Computed values

hybrid DFT (HSE06) run on tetragonal zircon BVO (remark: without LO-TO splitting) finished: ω_max(Γ) = 904 cm^-1 [experiment: highest zone-centre phonon 858 cm⁻¹ (Raman)]
DFT (r2SCAN) run on Mg4TiN4 [P-1], (10-1) surface finished: CBM depth below vacuum (semi-local functional) = 2.11 eV, IE (semilocal DFT) = 4.33 eV
DFT (r2SCAN) run on TlPt [P63/mmc] finished: enthalpy of formation = -0.19 eV/atom
DFT (r2SCAN) run on Al2ZnGeN4(010) surface [Pmn21] finished: ionization energy = 5.48 eV
hybrid DFT (HSE06) run on In5Gd3O12 [Ia-3d] finished: theoretical band gap E_g = 3.40 eV
DFT (r2SCAN) run on Rh6NbMg5(10-11) surface [P-3m1] finished: work function φ = 3.72 eV
DFT (r2SCAN) run on gamma-Ni3Mo, neutral nickel-site vacancy finished: change in total cell magnetization due to one vacancy = 0.00 μB
r2SCAN+rVV10 run on CaPb31Se32 [Pm-3m] finished: cell volume per atom = 28.9 Å^3/atom
DFT (r2SCAN) run on Ag2PdLa [I4/mmm] finished: crystallographic density D_x = 9.17 g/cm3, energy above the convex hull of competing phases = 96 meV/atom, cohesive energy per atom = 3.82 eV/atom, density of states at the Fermi level = 0.44 per eV per atom
r2SCAN (on a learned potential's structures, which DFT didn't relax again where its forces were small, with any size correction from that potential's own relaxations) run on Ti8O13 [R-3] finished: E_m (Cu_i, lowest-barrier path) = 0.715 eV
DFT (r2SCAN) run on WSr2O5(001) surface [Pnma] finished: surface energy per unit area = 0.70 J/m2
DFT (r2SCAN) run on colinowensite (Han purple) finished: cell volume per atom = 14.0 Å^3/atom [experiment: volume 14.07 Å³/atom (293 K, diffraction)]
hybrid DFT (HSE06) run on Ti3Ca4O10 [Pbca] finished: theoretical minimum direct band gap = 4.05 eV
DFT (r2SCAN) run on GeV16Si7O56 [R-3] finished: net magnetic moment μ = 0.00 μB/atom
r2SCAN+rVV10 run on gallium(III) sulfide (Ga2S3) [P-3m1] finished: bulk modulus B_0 = 45 GPa [experiment: Ga2S3 (Cc): bulk modulus 49 GPa (powder, high-pressure X-ray diffraction data of Lai et al.)]
r2SCAN+rVV10 run on Mg2P2Se6(001) surface [C2/m] finished: surface energy per unit area = 0.13 J/m2
DFT (r2SCAN) run on Hf3MnCo8 [R3m] finished: crystallographic density D_x = 11.10 g/cm3, energy above the convex hull of competing phases = 12 meV/atom, cohesive energy per atom = 5.28 eV/atom, density of states at the Fermi level = 0.87 per eV per atom
DD-r2SCANH with spin-orbit coupling run on chalcopyrite CuAlSe2 [I-42d] finished: theoretical band gap E_g = 2.48 eV [experiment: band gap 2.6 eV]
DFT (r2SCAN) run on rubidium rhodizonate (RbC3O3) [C2/m] finished: position of the hole polaron level relative to the valence band edge = 1.04 eV, E_ST (hole) = 0.468 eV
r2SCAN, with faces that a learned potential relaxed and DFT didn't run on Ba2MgOsO6 [Fm-3m] finished: formation energy of a 5 nm nanoparticle from MLIP-relaxed slabs (no DFT relaxation) = -2.334 eV/atom
DFT (r2SCAN) run on NbTiBi2NdO9(10-1) surface [P21] finished: surface energy per unit area = 0.90 J/m2
r2SCAN+rVV10 run on Cu3Pt2 [R-3m] finished: enthalpy of formation = -0.14 eV/atom
DFT (r2SCAN) run on Ag24CuP23S24 [Cm] finished: net magnetic moment μ = 0.00 μB/atom
the study of doping limits (r2SCAN+rVV10, against HSE06's band edges) run on zinc-blende boron phosphide finished: n-type pinning energy below the CBM = -1.00 eV, p-type doping limit relative to the valence band maximum = -0.96 eV
DFT (r2SCAN) run on LN-type zinc metastannate finished: fully quasi-harmonic mean linear thermal expansivity at T = 300 K computed with r2SCAN = 7.5 ppm/°C, fraction of the positive contribution to thermal expansion canceled by modes with negative Grüneisen parameters at 300 K (r2SCAN) = 0.00 %, minimum principal CTE α_min at 300 K (r2SCAN) = 6.6 ppm/°C, r2SCAN linear thermal expansion coefficient (LTEC) along the direction of maximum expansion at 300 K = 8.7 ppm/°C
DFT (r2SCAN) run on MgCdSi2As4 [I-4] (remark: no self-trapped carrier was found) finished: E_ST (hole) = 0.00 eV
DFT (r2SCAN) run on half-Heusler titanium cobalt antimonide finished: enthalpy of formation = -0.65 eV/atom
r2SCANh run on CdMgO2 [R-3m] finished: enthalpy of formation = -2.06 eV/atom
DFT (r2SCAN) run on YZr2N3 [C2/m] (remark: 100% if the elements aren't told apart) finished: Wulff area fraction of the main facet family = 67 %
DFT (r2SCAN) run on TiV3 [Cmmm] finished: largest local moment = 1.08 μB, magnetization = 0.00 T, spin polarization ratio at the Fermi energy (absolute value) = 0.00 %, energy of the lowest non-ferromagnetic order relative to the ferromagnetic state = -34 meV per magnetic atom
r2SCAN+rVV10 run on ZnCu2GeSeS3(100) surface [Cm] (remark: may be polar) finished: surface energy per unit area = 0.70 J/m2
r2SCAN+rVV10 run on Ni3Gd2Si [R-3m] finished: modulus of rigidity = 55 GPa, modulus of elasticity in tension = 144 GPa